First-principles data

## wurtzite magnesium telluride, under uniaxial strain of -3% in the [11$\bar{2}$0] direction, other dimensions fixed
BLYP results
remark: without LO-TO splitting
highest zone-center phonon frequency: 261 cm-1

## B$_5$P$_4$Sb in Imm2
DFT-PBEsol results
formation energy: -0.22 eV/atom

## AgCuAl2O4 in P-6m2, -2.4% biaxial strain in the (0001) plane
DFT-r2SCAN results
volume: 10.0 Å³/atom

## Hf$_2$O in P4$_2$/mnm
SevenNet-l3i5 (machine-learned potential) results
volume: 15.4 Å³/atom

## AlPd$_2$Mg$_2$ in Immm, [001] axis strained uniaxially by +1.5%
HSEsol results
remark: without LO-TO splitting
highest zone-center phonon frequency: 386 cm-1

## BiInS$_2$ in R3m
PET-OMAD-S (machine-learned potential) results
elastic constant C44: 16.25 GPa
Poisson's ratio (Hill average): 0.313
longitudinal speed of sound in a polycrystal: 3.041 km/s
transverse speed of sound in a polycrystal: 1.587 km/s
elastic Debye temperature: 179.8 K

## δ-Ni$_3$Nb
PET-OMat-S (machine-learned potential) results
lowest optical phonon at the zone centre (negative if imaginary): 130.7 cm⁻¹

## Li$_4$W$_3$Ta$_3$ in Amm2
BEEF-vdW results
density of states within about 0.4 eV of the Fermi level: 0.847 states/eV per atom

## W$_4$ZrSc in F$\bar{4}$3m
HISS results
density of states within about 0.2 eV of the Fermi level: 0.637 states/eV per atom

## platinum digermanide in Pnnm
HSE12 results
volume: 17.4 Å³/atom
experiment: volume = 17.39 Å³/atom (diffraction)

## I$_2$Br in C2, [010] axis strained uniaxially by +2%
r2SCAN+rVV10 results
calculated band gap: 1.35 eV

## CdHgSeTe in P-6m2
HISS results
calculated band gap: 1.05 eV

## Zn$_2$Ti in P$\bar{3}$m1, in the ScZn$_2$ lattice
WC results
density of states within about 0.2 eV of the Fermi level: 0.674 states/eV per atom

## HfAg$_2$I$_6$ in R$\bar{3}$, in the Na$_2$HfI$_6$ lattice
DD-r2SCANH results
calculated smallest direct gap: 3.087 eV

## PtLaMgGe$_2$ in I$\bar{4}$m2
DFT-r2SCAN results
elastic constant C33: 169.2 GPa
elastic constant C44: 66.31 GPa
Poisson's ratio (Hill average): 0.259
longitudinal speed of sound in a polycrystal: 4.592 km/s
transverse speed of sound in a polycrystal: 2.618 km/s
elastic Debye temperature: 318.8 K

## HgGeF$_6$ in R$\bar{3}$
AM05 results
lowest optical phonon at the zone centre (negative if imaginary): 96.61 cm⁻¹